DFT results

According to HSE, NaBeAlP2 (space group P21/m, no. 11) has an average volume per atom of 18 Å^3/atom.

According to r2SCAN0, Cs3Ca2Br7 (space group I4/mmm, no. 139) has an average volume per atom of 40 Å^3/atom.

At the GGA-PBE level, LiBa (space group Cmcm, no. 63) shows an average volume per atom of 45 Å^3/atom.

According to r²SCAN, Pb2SnF6 (space group P4/nmm) has an average volume per atom of 17 Å^3/atom.

At the optB86b-vdW level, HSi2O3Cl (space group Cm, no. 8) shows an average volume per atom of 17 Å^3/atom.

According to GGA-PBE, Ca2(CO3)F2 (space group Ama2, no. 40) has an average volume per atom of 13 Å^3/atom. In the lab, Ca2(CO3)F2 (Pbcn) shows a volume of 11.82 Å³/atom (diffraction).

According to r2SCAN+rVV10, Ag2HfSe3 (space group C2/m, no. 12) has an average volume per atom of 22 Å^3/atom.

At the HSEsol level, KNa2AsS4 (space group I-42m, no. 121) shows an average volume per atom of 25 Å^3/atom.